DFT results

crystal & space group & theory & remark & volume per atom [Å3/atom] & experiment \\
\hline
Na2TaNbO6 & P4/mmm & SevenNet-0 (machine-learned potential) & - & 12.8 & - \\
rhombohedral zinc silicon phosphide & No. 160 & PET-MAD-S 1.6 (machine-learned potential) & - & 19.1 & - \\
Sr2ZrSnO6 & P4/mbm & rigid-ion Morse (force field) & - & 13.8 & - \\
cubic Al$_{3}$MnNi$_{4}$ & No. 229 & SevenNet-l3i5 (machine-learned potential) & not the ground state & 12.0 & - \\
CuAu-ordered GaAlAs$_{2}$ & - & GFN1-xTB (tight binding) & - & 22.8 & - \\
In5AlN6 & P31m & DFT-PBEsol & - & 14.5 & - \\
3R-MoSe2 & R3m & DFT (LDA) & - & 19.6 & - \\
Cd4TeSe3 & P63mc & DFT-PBEsol & - & 29.7 & - \\
orthorhombic PtPdGe$_{2}$ & No. 31 & PET-OMAD-S (machine-learned potential) & - & 16.0 & - \\
monoclinic Zn$_{2}$SSe & No. 8 & PET-OMAD-S (machine-learned potential) & - & 20.7 & - \\
trigonal Si$_{2}$GeSn & No. 156 & MACE-MPA-0 (machine-learned potential) & - & 24.8 & - \\
rhombohedral SnSi$_{3}$ & No. 160 & PET-MAD-S 1.6 (machine-learned potential) & - & 23.6 & - \\
wurtzite gallium arsenide & No. 186 & DFT-PBEsol & - & 23.0 & GaAs (F-43m): volume 22.59 Å³/atom (diffraction) \\
anhydrite (calcium sulfate) & No. 63 & DFT-PBEsol & - & 12.6 & volume 12.63 Å³/atom (diffraction) \\
rhombohedral silver cobalt oxide & No. 166 & DFT-r2SCAN & - & 10.9 & - \\
hexagonal CoTiGe & No. 189 & AM05 & - & 13.3 & - \\
orthorhombic ZnCd$_{3}$S$_{2}$Se$_{2}$ & No. 25 & PET-OMAD-S (machine-learned potential) & - & 24.9 & - \\
monoclinic TiGe$_{2}$O$_{6}$ & No. 5 & PET-OMAD-S (machine-learned potential) & - & 15.3 & - \\
trigonal HgCd$_{2}$Se$_{3}$ & No. 156 & Stillinger-Weber (force field) & - & 27.8 & - \\
monoclinic Ga$_{2}$Te$_{2}$Se & No. 9 & DFT-PBEsol & - & 28.9 & - \\
cubic platinum & No. 225 & DFT-PBE & - & 15.6 & volume 15.08 Å³/atom (diffraction) \\
tetragonal TaGaCa$_{2}$O$_{6}$ & No. 87 & DFT-PBEsol & - & 11.5 & - \\
orthorhombic TiHfN & No. 31 & DFT-PBE & - & 14.0 & - \\
rock-salt lead telluride & - & PET-OMat-S (machine-learned potential) & - & 35.5 & volume 33.90 Å³/atom (diffraction) \\
CdHg3Te4 & P-43m & Stillinger-Weber (force field) & - & 33.8 & - \\
trigonal Al$_{3}$AsSb$_{2}$ & No. 156 & MACE-MPA-0+D3(BJ) (machine-learned potential) & - & 26.6 & - \\
CsRbAgInBr6 & F-43m & DFT-PBE & - & 35.1 & - \\
Cu & Fm-3m & DFT-r2SCAN & - & 11.6 & volume 11.60 Å³/atom (diffraction) \\
Mg2HfSiAs4 & I-4 & SevenNet-l3i5 (machine-learned potential) & - & 26.2 & - \\
monoclinic Bi$_{2}$Sb$_{2}$S$_{3}$Te$_{3}$ & No. 8 & PBE+D3(BJ) & - & 28.2 & - \\
wilkmanite (trinickel tetraselenide) & No. 12 & DFT-r2SCAN & - & 16.6 & volume 16.79 Å³/atom (diffraction) \\
monoclinic HgZn$_{3}$Cd$_{4}$Se$_{8}$ & No. 8 & DFT-PBE & - & 27.4 & - \\